formula, space group, case, method, remark, result, experimental value
corundum-type In2S3, -, under biaxial strain of -1% in the (11-20) plane, MACE-MPA-0 (machine-learned potential), without LO-TO splitting, highest phonon wavenumber at q = 0 (without LO–TO splitting) 318 cm-1, "unstrained In2S3 (tetragonal defect spinel, I41/amd): highest zone-centre phonon 367 cm⁻¹ (Raman scattering)"
alpha-AlF3, "R-3c, rhombohedral", -, DFT (r2SCAN), -, single-crystal elastic constant C44 89.21 GPa; maximum phonon frequency at Γ (simulation cell) 711.5 cm-1; VRH Poisson's ratio 0.005; polycrystalline longitudinal elastic wave velocity vl 6.597 km/s; isotropic aggregate VS 4.654 km/s; Debye temperature from elastic constants 682.1 K, -
BaRh2GeAs, I4mm, "+3% biaxial strain in the (001) plane, other dimensions held", vdW-DF2, -, "average DOS within approximately ±0.2 eV of the Fermi level 0.762 states/eV per atom; total energy per atom referenced to zero strain 18.28 meV atom⁻¹; average in-plane normal stress (+ tensile, − compressive) 3.634 GPa", -
tetragonal GaZn2AgO4, "I-42m, tetragonal", -, SevenNet-0 (machine-learned potential), -, mean atomic volume 13.2 Å^3/atom, -